Calculated properties

When Al2 Co3 Ge2 (space group #71) ((100) in-plane biaxial strain of +0.5%) is calculated with DFT (r2SCAN), the a-axis length is 3.849 Å, the lattice constant b is 4.013 Å, the cell length c is 11.57 Å, the D$_{calc}$ is 6.992 g/cm3, the avg. NN distance r$_{NN}$ is 2.379 Å and the shortest Al–neighbor distance in the first coordination shell is 2.419 Å.
Experiment gives Se2 Tl1 Y1 (monoclinic) a density of 6.34 g/cm³ (X-ray). We ran DFT (r2SCAN) on Se2 Tl1 Y1 (space group #194) and found that its a-axis length is 4.159 Å, its cell length c is 15.56 Å, its D$_{calc}$ is 6.429 g/cm3, its avg. NN distance r$_{NN}$ is 2.991 Å, its shortest Y–neighbor distance in the first coordination shell is 2.878 Å and its longest Y bond length in the first coordination shell is 2.878 Å.
When Au1 Co1 Na2 O4 (space group #8) ((100) in-plane biaxial strain of +0.75%) is calculated with hybrid DFT (HSE06), the a-axis length is 5.636 Å, the lattice constant b is 3.702 Å, the cell length c is 11.16 Å, the D$_{calc}$ is 5.221 g/cm3, the avg. NN distance r$_{NN}$ is 1.981 Å and the shortest Na–neighbor distance in the first coordination shell is 2.330 Å.
Experiment gives Al2 Pt3 Sr1 (P6/mmm) a = 5.663, c = 3.894 Å (293 K, diffraction). We ran DFT (r2SCAN) on Al2 Pt3 Sr1 (space group #191) and found that its a-axis length is 5.675 Å, its cell length c is 3.921 Å, its D$_{calc}$ is 11.04 g/cm3 and its avg. NN distance r$_{NN}$ is 2.675 Å.